## cubic BaF2
GGA-PBE results
cell volume per atom: 20.3 Å³/atom
measured: volume 19.86 Å³/atom (diffraction)

## ordered W0.5Mo0.5Co3 in P-6m2
GGA-PBE results
magnetic moment: 0.23 Bohr magnetons per atom

## PtNi2 in P2/m, under biaxial strain of +1.5% in the (001) plane
EAM (force field) results
cell volume per atom: 12.0 Å³/atom

## In2GaAlS6 in P-6m2
AM05 results
cell volume per atom: 20.7 Å³/atom

## CuAu-ordered GaAlN2 in P-4m2
rSCAN results
remark: doubtful: it includes the strain energy of another functional's geometry
total energy with respect to the Cm structure: 9.70 meV per atom

## CO2 in I-42d
GGA-PBEsol results
E_f: -1.03 eV per atom

## Zn3InScO6 in R3m, on the lattice of Zn3InGaO6
DFT-LDA results
calculated Eg (direct): 0.966 eV

## CoPd3Si4 in Pm
PET-OMat-S (machine-learned potential) results
E_f: -0.51 eV per atom